Crystal & Symmetry & Case & expt. & Theory & Result \\
\hline
HgSiNSb & P3m1, no. 156 & - & - & HSE06 & calculated E$_g$ 0.00 eV \\
h-boron nitride & P6$_3$/mmc, no. 194 & ε$_{biax}$ = -3% in the (0001) plane, all other strains zero & BN (hexagonal (h-BN), P63/mmc): smallest direct gap 6.45 eV (film, doped, 300 K, photocurrent excitation spectroscopy) & GFN1-xTB (tight binding) & calculated direct gap E$_g$,dir 3.595 eV \\
Mg7PbSe6Te2 & Amm2 & -1.2% uniaxial strain along [001] & - & PBE+D3(BJ) & E$_{strain}$ 0.347 meV per atom; σ$_{uniaxial}$ (tensile > 0) -0.195 GPa \\
NaLiCr$_2$F$_8$ & Immm, no. 71 & ε$_{biax}$ = +2.4% in the (100) plane & - & HSE06 & total magnetic moment per atom 0.50 Bohr magnetons per atom \\
FeZnGeO$_4$ & Pnma, no. 62 & - & - & PBE+U & max. atomic spin moment m$_s$ 3.750 μ_B \\
Ba$_2$OCl$_2$ & Ibam, no. 72 & - & - & r²SCAN & calculated direct gap E$_g$,dir 3.788 eV \\
K$_2$MgCrF$_6$ & I4/mmm, no. 139 & P = 10 GPa & - & r²SCAN & total magnetic moment per atom 0.40 Bohr magnetons per atom \\
B2 ruthenium monosilicide & - & uniaxial strain ε = -1.5% along [001] & - & PET-MAD-S 1.6 (machine-learned potential) & cell volume per atom 12.3 Å³ per atom \\
ZrTiSn$_2$Se$_8$ & P2/m, no. 10 & - & - & PBE+D3(BJ) & volumetric mass density 5.771 g/cm^3; mean NN distance 2.645 Å; a-axis length 6.643 Å; unit-cell edge length b 3.702 Å; cell parameter along the c axis 11.80 Å; β (conventional cell) 91.22 degrees \\
Mn3Co2O5 & R-3m & -2.25% biaxial strain in the (11-20) plane, other dimensions held & - & CHGNet 0.3.0 (machine-learned potential) & E$_{strain}$ 8.463 meV per atom; average in-plane stress (tensile positive) -5.599 GPa \\
LiBaB$_3$S$_6$ & Cc, no. 9 & ε$_{biax}$ = +2% in the (001) plane & - & PBE & E$_{strain}$ 2.517 meV per atom; average in-plane stress (tensile positive) 0.906 GPa \\
Mg$_3$Ag$_2$P$_2$S & P4/mmm, no. 123 & - & - & AM05 & formation enthalpy -0.49 eV/atom \\